DFT results

Formula; Space group; System; Method; Remark; Result; experimental value
CdHgS2; P-4m2; at 8 GPa; optB88-vdW; -; mean atomic volume 23.7 Å³ per atom; -
InGaAl3As5; Imm2, No. 44; -; DFT (PBEsol); -; bulk modulus B_0 68 GPa; -
ordered In0.25Ga0.75As; Amm2, No. 38; -; HSE06 hybrid DFT; -; "crystal density 5.328 g/cm3; average nearest-neighbour interatomic distance 2.482 Å; lattice parameter along the a axis 4.093 Å; lattice parameter b 8.194 Å; c-axis length 11.59 Å; Ga–neighbour distance averaged over the 4 closest atoms 2.483 Å"; -
Hf2N; I41/amd, No. 141; -; WC; -; DOS near E_F (about ±0.2 eV) 0.425 states/eV per atom; -
LiGe2H3O5; P1; -; r2SCAN meta-GGA; -; calculated energy gap 2.68 eV; -
Cd2ZnF6; P-3m1, No. 164; -; DFT (PBEsol); doubtful; orientationally averaged effective hole mass (harmonic average) 2.127 mₑ; -
SiGe4C; I-4m2, No. 119; P = 3 GPa; SCAN; -; mean atomic volume 18.0 Å³ per atom; -
Sr2BN2Cl; R-3m, No. 166; keeping the Sr2BN2Br lattice; DFT-LDA; -; calculated E_g^dir 2.553 eV; -
InCu2Sn4; R-3m; +2% biaxial strain in the (11-20) plane; HSE12; -; calculated energy gap 0.00 eV; -
RbNa2P; Fm-3m, No. 225; -; r2SCAN meta-GGA; -; mean atomic volume 24.6 Å³ per atom; -
NbNi2Si2; I4/mmm, No. 139; -; vdW-DF2; -; E_f -0.32 eV per atom; -
HgZnSTe; I212121; +1.5% uniaxial strain along [001], other dimensions held; DD-r2SCANH; -; calculated E_g^dir 1.181 eV; -
Ca3Se2Te; P-3m1, No. 164; -; r2SCAN meta-GGA; -; orientationally averaged effective hole mass (harmonic average) 0.448 mₑ; -
Cs2Sb2SeTe3; P1; -; MS0; -; effective mass of electrons 0.72 mₑ; -
YMnIr2Al; I-4m2, No. 119; -; DFT (PBEsol); not the ground state; lowest ω_opt(Γ) (< 0 if imaginary) 99.52 1/cm; -
wurtzite CdO; -; -; SCAN+rVV10; -; mean atomic volume 16.3 Å³ per atom; CdO (Fm-3m): volume 12.94 Å³/atom (diffraction)